DFT results

At the hybrid DFT (HSE06) level, CuAlTeSe (space group #9) shows a calculated least direct gap of 2.17 eV. According to hybrid DFT (HSE06), Sr2SbBr (space group R-3m) has a calculated least direct gap of 1.61 eV. At the hybrid DFT (HSE06) level, langasite-type Sr3Ga3TaSi2O14 shows a calculated least direct gap of 5.90 eV. At the hybrid DFT (HSE06) level, Sr14Sn3As12 (space group #146) shows a calculated least direct gap of 1.51 eV. At the r2SCAN+U level, Ti2V2O7 (space group P-1) shows a calculated least direct gap of 1.14 eV. At the hybrid DFT (HSE06) level, Al2GeS (space group I-42d) shows a calculated least direct gap of 2.13 eV, a density of 3.00 g/cm³ and an energy above competing phases of 47 meV/atom. According to hybrid DFT (HSE06), Er3GaS6 (space group Cmc21) (remark: 4f levels left out) has a calculated least direct gap of 3.06 eV. In the lab, Er3GaS6 (Cmc21) shows a band gap of 3.08 eV (powder, optical absorption edge). At the hybrid DFT (HSE06) level, BaZn2O3 (space group #36) shows a calculated least direct gap of 3.53 eV. At the hybrid DFT (HSE06) level, langasite-type Sr3Ga3NbSi2O14 shows a calculated least direct gap of 5.50 eV, a density of 4.61 g/cm³ and an energy above competing phases of -10 meV/atom. Measurements on it find a density of 4.65 g/cm³ (langasite type, single crystal, 298 K). At the hybrid DFT (HSE06) level, Ba4Nb2O9 (space group #189) shows a calculated least direct gap of 4.92 eV and a calculated band gap with spin-orbit coupling of 4.91 eV. At the r2SCANh level, MgSiAsP (space group #24) shows a calculated least direct gap of 2.01 eV, a calculated band gap with spin-orbit coupling of 1.99 eV, a density of 2.99 g/cm³ and an energy above competing phases of 5 meV/atom. According to HSE06+D3, Na2PtSe2 (space group #36) has a calculated least direct gap of 2.47 eV, a density of 6.38 g/cm³ and an energy above competing phases of -47 meV/atom.